Calculated properties

compound; symmetry; system; theory; V/N [A^3/atom]; experiment
BaSb2B4O12; C2/c; -; r²SCAN; 11.8; volume = 11.77 Å³/atom (293 K, diffraction)
ZrGexSi1−xO4 (x = 0.1); I41/a; disordered solid solution; r²SCAN; 9.9; -
monoclinic BiNb3O9 (bismuth niobium oxide); P21/m; -; r²SCAN; 12.9; -
CoxFe1−xB (x = 0.5); Pnma; disordered solid solution; r²SCAN; 7.8; -
Ti3Si0.5Ge0.5C2; P63/mmc; disordered solid solution; r²SCAN; 12.1; -
orthorhombic Ag2SnSe3 (silver tin selenide); Imm2; -; r2SCAN+rVV10; 27.3; -
rhombohedral Bi3SbTe6; R-3m; -; r2SCAN+rVV10; 34.5; -
dehydroxylated pyrophyllite (Al2Si4O11); -; -; r2SCAN+rVV10; 12.8; volume = 13.02 Å³/atom (diffraction)
Gd2Ti0.5Sn1.5O7; Fd-3m; disordered solid solution; r²SCAN; 12.8; -
hexagonal Bi2Ge3O9; P63/m; -; r²SCAN; 15.0; volume = 14.86 Å³/atom (diffraction)
Ta0.476V1.524C; P-3m1; random alloy; r²SCAN; 11.6; -
GaSe1−xSx (x = 0.104); P63/mmc; disordered solid solution; r2SCAN+rVV10; 24.3; -